| formula | symmetry | case | method | remark | result | measured |
|---|---|---|---|---|---|---|
| intermetallic TiCo4Al3 | No. 139 | - | DFT (LDA) | - | DOS within ~0.2 eV of E_F 0.824 states/eV per atom; largest atomic spin magnetic moment 0.000 μB | - |
| NaCsSeF6 | No. 149 | - | DFT-r2SCAN | - | V/N 20 Å³/atom | - |
| ordered Cs0.5Rb0.5PbBr3 | No. 31 | - | HISS | - | theoretical band gap 4.0 eV | - |
| Ca2Si3GeO10 | P-1 | - | DFT-r2SCAN | without LO-TO splitting | highest optical phonon frequency at Γ 1008 cm⁻¹ | - |
| sodium barium tin chloride (Na2BaSnCl6) | No. 146 | in the Na2SrSnCl6 lattice | HSE06+BSE | - | lowest direct exciton binding energy 0.884 eV; energy of the first bright exciton 3.864 eV; n at 589 nm including e–h interaction 2.037 | - |
| tin selenide (Sn3Se4) | No. 12 | - | r2SCAN+rVV10 | doubtful: it includes the strain energy of another functional's geometry | formation energy from the elements -0.4 eV/atom | - |
| Pb2MgSSe2 | No. 164 | - | DFT-r2SCAN | - | lowest zone-center optical phonon frequency (negative if imaginary) 45.25 cm⁻¹; κ_l,avg (300 K) 1.123 W/m-K; basal-plane (⊥ c) lattice thermal conductivity at T = 300 K 1.073 W/m-K; c-axis lattice thermal conductivity at 300 K 1.223 W/m-K; κ_l,avg (300 K, no isotope scattering) 1.125 W/m-K | - |
| cadmium indium nitride (Cd2InN) | No. 166 | - | SevenNet-l3i5 (machine-learned potential) | - | V/N 20 Å³/atom | - |
| ordered CdS0.5Se0.25Te0.25 | No. 160 | ε_[1-100] = -0.75%, uniaxial | r2SCAN0+SOC | - | V/N 28 Å³/atom | - |
| PtHg2Zn3 | P4/mmm | - | SG4 | without LO-TO splitting | highest optical phonon frequency at Γ 179 cm⁻¹ | - |
| Nb2VMoC4 | R3m | - | DFT-HSE06 | - | DOS within ~0.2 eV of E_F 0.265 states/eV per atom | - |
| In2GaAlP4 | I-42m | - | DFT-r2SCAN | - | lowest zone-center optical phonon frequency (negative if imaginary) 89.09 cm⁻¹; κ_l,avg (300 K) 39.20 W/m-K; basal-plane (⊥ c) lattice thermal conductivity at T = 300 K 41.09 W/m-K; c-axis lattice thermal conductivity at 300 K 35.42 W/m-K; κ_l,avg (300 K, no isotope scattering) 39.67 W/m-K | - |
| Ti3WSi2Ge2 | No. 47 | - | DFT-PBEsol | - | formation energy from the elements -0.4 eV/atom | - |
| palladium aluminum silicide (PdAl4Si) | No. 166 | - | DFT-HSE06 | doubtful: the k-mesh, or the interpolation on it, may be too coarse | DOS within ~0.2 eV of E_F 0.249 states/eV per atom | - |
| Cd2BiSbO6 | R-3 | on the lattice of Zn2BiSbO6 | TM | - | theoretical band gap 2.1 eV | - |
| intermetallic NiPd5In2Sn4 | No. 71 | - | DFT-PBEsol | - | formation energy from the elements -0.5 eV/atom | - |
| SrO4Br2 | No. 68 | - | r2SCAN+rVV10 | doubtful: it includes the strain energy of another functional's geometry | formation energy from the elements -1.0 eV/atom | - |
| ZrAuAl | F-43m | - | EAM (force field) | without LO-TO splitting | highest optical phonon frequency at Γ 182 cm⁻¹ | - |
| ordered Cd0.8Hg0.2Se0.2Te0.8 | No. 82 | ε_[110] = +1.2%, uniaxial | PET-MAD-S 1.6 (machine-learned potential) | without LO-TO splitting | highest optical phonon frequency at Γ 165 cm⁻¹ | - |
| intermetallic TiRhCu2 | No. 139 | - | DFT (LDA) | - | DOS within ~0.2 eV of E_F 0.403 states/eV per atom; average v_F 3.978 10⁵ m/s | - |
| GeSi3 | P-4m2 | at 2 GPa | DFT-r2SCAN | without LO-TO splitting | highest optical phonon frequency at Γ 507 cm⁻¹ | Si0.75Ge0.25 (diamond-type random alloy, Fd-3m): highest zone-centre phonon = 502 cm⁻¹ (film, 300 K, Raman scattering) |
| tin arsenide (SnAs3) | No. 25 | - | MACE-MPA-0 (machine-learned potential) | doubtful: it relaxed to a cell whose proportions differ from the given one's by over 8% | V/N 24 Å³/atom | - |
| intermetallic MgPt2Al | No. 123 | - | PET-OMAD-S (machine-learned potential) | - | bulk modulus 164 GPa | - |
| Be4MgSSe4 | No. 119 | - | DFT-HSE06 | - | V/N 18 Å³/atom | - |
| lanthanum scandium indium nitride (La2ScInN) | No. 123 | - | TM | - | DOS within ~0.4 eV of E_F 0.762 states/eV per atom | - |
| Ta2CSe2 | No. 166 | - | DFT (LDA) | - | V/N 17 Å³/atom | - |
| GaAl2PO7 | No. 8 | - | r2SCAN+D4 | - | V/N 10 Å³/atom | - |
| intermetallic Zr2PdGa | No. 123 | - | DFT-r2SCAN | - | ρ_ph(300 K) in the ab plane 26.40 μΩ cm; phonon resistivity ρ_ph parallel to c at T = 300 K 39.96 μΩ cm; e-ph coupling constant 0.452; electron mean free path λ (300 K) 5.363 nm | - |
| CaAg2GeS4 | I222 | - | MS0 | - | V/N 23 Å³/atom | - |
| In2Ba3As2P2 | No. 5 | - | HLE17 | - | average electron effective mass 0.26 m_e | - |
| NbVPd8 | Cmmm | - | DFT-PBEsol | - | formation energy from the elements -0.2 eV/atom | - |
| intermetallic MgLa2Y | No. 119 | - | DFT-PBEsol | - | resistivity–mean free path product in the basal plane 13.65 10⁻¹⁶ Ω m²; product of resistivity and electron mean free path along the c direction 15.30 10⁻¹⁶ Ω m²; Poisson's ratio from the Hill-averaged bulk and shear moduli 0.271; polycrystalline longitudinal sound velocity 3.342 km/s; isotropic aggregate V_S 1.873 km/s; elastic Debye temperature θ_D 198.6 K | - |